{"compound": "silicon carbide", "space_group": "Imm2, no. 44", "system": "+1.5% biaxial strain parallel to (010)", "lab value": "unstrained SiC (α, P63mc): band gap = 3.03 eV (0 K, indirect)", "method": "PBE0", "calculated band gap E_g [eV]": 1.92}
{"compound": "In4AlP5", "space_group": "I-4m2", "lab value": "Al0.2In0.8P (P63mc): band gap = 1.8 eV (nanostructure, 300 K, broad cathodoluminescence peak assigned to the shell)", "method": "HSE06", "calculated band gap E_g [eV]": 1.83}
{"compound": "Cd₄MgZnSe₅Te", "space_group": "Cm, no. 8", "system": "-3% biaxial strain parallel to (001)", "method": "r²SCAN0+SOC", "calculated band gap E_g [eV]": 2.39}
{"compound": "Ge₃Si₅", "space_group": "R3m, no. 160", "system": "uniaxial [0001] strain of +0.8%", "method": "HSE12s", "calculated band gap E_g [eV]": 0.92}
{"compound": "BaSb₂Te₄", "space_group": "R3̄m, no. 166", "method": "optB86b-vdW", "calculated band gap E_g [eV]": 0.26}
{"compound": "CdZn3Te4", "space_group": "R3m", "system": "+4.5% uniaxial strain along [11-20], other dimensions held", "method": "PBE0", "calculated band gap E_g [eV]": 2.32}
{"compound": "Ba₂ZnIn₃", "space_group": "Cm, no. 8", "method": "HSE06", "calculated band gap E_g [eV]": 0.00}
{"compound": "Zr₂VAl₃", "space_group": "R3̄m, no. 166", "method": "AM05", "calculated band gap E_g [eV]": 0.00}
{"compound": "SrPbHf₂O₆", "space_group": "Imm2, no. 44", "method": "r2SCAN", "calculated band gap E_g [eV]": 3.98}
{"compound": "Ba₂SSe", "space_group": "R3̄m, no. 166", "system": "uniaxial [0001] strain of -1.6%", "method": "TPSS", "calculated band gap E_g [eV]": 2.14}
{"compound": "In3GaP3As", "space_group": "Cm", "system": "-1.2% biaxial strain in the (001) plane", "method": "PBEsol", "calculated band gap E_g [eV]": 0.32}
{"compound": "Ba₂LuAsO₆", "space_group": "Fm3̄m, no. 225", "method": "HSE06", "calculated band gap E_g [eV]": 4.98}
{"compound": "CsLiZnSe₂", "space_group": "I4̄m2, no. 119", "system": "lattice fixed to that of CsLiZnS₂", "method": "HISS+SOC", "calculated band gap E_g [eV]": 3.64}
{"compound": "Sr₄As₂N", "space_group": "I4/mmm, no. 139", "method": "HSE06", "calculated band gap E_g [eV]": 0.00}
{"compound": "Rh₃Ag₂Sb", "space_group": "P3̄m1, no. 164", "system": "+2.4% biaxial strain parallel to (0001)", "method": "r2SCAN", "calculated band gap E_g [eV]": 0.00}
{"compound": "HgZnCd₂Te₄", "space_group": "Pmm2, no. 25", "method": "r2SCAN", "calculated band gap E_g [eV]": 0.74}
{"compound": "Ag₃PdCu₂Sn₂", "space_group": "Amm2, no. 38", "method": "HSE06", "calculated band gap E_g [eV]": 0.00}
{"compound": "Cs2RuBr2Cl4", "space_group": "I4/mmm", "method": "PBEsol", "calculated band gap E_g [eV]": 0.00}
{"compound": "Ba₃S₂Te", "space_group": "P3̄m1, no. 164", "method": "SOGGA11-X", "calculated band gap E_g [eV]": 3.90}
{"compound": "Pt₅GeSi₃", "space_group": "Amm2, no. 38", "method": "r2SCAN", "calculated band gap E_g [eV]": 0.00}
{"compound": "TiCoGe", "space_group": "P63/mmc", "system": "on the lattice of MnCoGe", "method": "HSE06", "calculated band gap E_g [eV]": 0.00}
{"compound": "HfCuSn", "space_group": "P-6m2", "method": "HSE06", "calculated band gap E_g [eV]": 0.00}
{"compound": "MnAu2Ga", "space_group": "Fm-3m", "method": "SCAN+rVV10", "calculated band gap E_g [eV]": 0.00}
{"compound": "CdZn₄S₃Te₂", "space_group": "R3m, no. 160", "system": "at p = 4 GPa", "method": "GW (G0W0@r²SCAN)", "calculated band gap E_g [eV]": 1.56}
{"compound": "Ag₆BiSb", "space_group": "Pmm2, no. 25", "method": "r²SCAN+D4", "calculated band gap E_g [eV]": 0.00}
{"compound": "TiPd₂", "space_group": "I4/mmm, no. 139", "method": "PBEsol", "calculated band gap E_g [eV]": 0.00}
{"compound": "Ge₅Si₃", "space_group": "Cm, no. 8", "system": "under biaxial strain of +2% in the (010) plane, other dimensions fixed", "method": "HSE06", "calculated band gap E_g [eV]": 0.91}
{"compound": "Al₄NPBi₂", "space_group": "Pm, no. 6", "method": "HSEsol", "calculated band gap E_g [eV]": 0.00}
{"compound": "CuPt₄", "space_group": "I4/m, no. 87", "system": "+1.6% biaxial strain parallel to (001)", "method": "PBEsol", "calculated band gap E_g [eV]": 0.00}
{"compound": "MgHgZn₂S₄", "space_group": "I4̄2m, no. 121", "system": "lattice fixed to that of MgHgZn₂Se₄", "method": "PBEsol", "calculated band gap E_g [eV]": 1.08}
{"compound": "Pd3Si2", "space_group": "R-3m", "system": "+1.2% biaxial strain in the (0001) plane", "method": "BLYP", "calculated band gap E_g [eV]": 0.00}
{"compound": "Sn₃Pb₂Si₃", "space_group": "P3m1, no. 156", "method": "LDA (VWN)", "calculated band gap E_g [eV]": 0.00}